Simulation summary

Crystal, Symmetry, System, Method, Calculated band gap Eg [eV], expt.
Br2CdCl2K2, I4/mmm, -, DFT (PBEsol), 2.83, -
Al3Co3Ir4Pt2, I4/mmm, -, PBEsol+DMFT, 0.00, -
AlCoRhZn (110) surface, F-43m, 8.2 Å thick film, DFT-LDA, 0.00, -
Bi4LaLu3O4S8, I4mm, -, mBEEF, 0.89, -
AlGe2O6Ta, R3, -, HSE06 hybrid DFT, 2.98, -
F4FeMg (001) surface, C2/c, 7.1 Å thick film, BEEF-vdW, 0.40, -
Ti6Al2C, -, "(111) film, about 14 Å thick (on the ordered crystal's own axes), with Cd for the outermost Al", r2SCAN meta-GGA, 0.00, -
Ta4NbC4, I4/m, "(001) surface, 8.9 Å film", HISS+SOC, 0.00, -
AuCa4N2Sn, Amm2, -, r²SCAN+SOC, 0.00, -
CdZnS2, -, "(110) film, about 10 Å thick ({21-30} on the underlying hexagonal axes)", r2SCAN meta-GGA, 2.07, -
Ni6Sc2Si (100) surface, C2/m, 8.3 Å thick film, HSE06 hybrid DFT, 0.00, -
Se (111) surface, Pm-3m, 6.4 Å thick film, HSE06 hybrid DFT, 0.00, "bulk Se (trigonal): band gap 1.8 eV (300 K, direct)"
Y2Cu3Ga2, C2/m, -, WC, 0.00, -
InTe, R-3m, "two-dimensional (2D) nanosheet, 3-layer", DFT-LDA, 0.56, "InTe (P63/mmc): band gap 1.8 eV (film, 2 layers, scanning tunnelling spectroscopy)"
CdHgSe5Te3Zn6, Cm, -, r²SCAN+D3(BJ), 0.69, -
FeNi6Pd2 (010) surface, C2/m, 3.6 Å thick film, HSE03, 0.00, -
IrRhCo2, I-4m2, "(100) surface, 7.2 Å film", vdW-DF-cx, 0.00, -
Al2As3Ga (100) surface, Pmn21, 8.0 Å thick film, HSE06 hybrid DFT, 1.75, -
PtRu (11-20) surface, P-6m2, 6.9 Å thick film, DFT-LDA, 0.00, -
SSe3Sn2, P-1, "two-dimensional (2D) nanosheet, 1-layer slab", HSE06+D3, 1.64, -
ScTa5Nb3, Imm2, -, r²SCAN-L, 0.00, -
In2SbBi, I-42d, "(110) surface, 7.0 Å film", GW (G0W0 from r²SCAN), 0.83, -
Fe6CoPt2Ni, P4mm, "(110) surface, 7.7 Å film", HSEsol, 0.00, -
AgF4Li3Sr4Te4, I-42m, -, RS-DDH, 3.67, -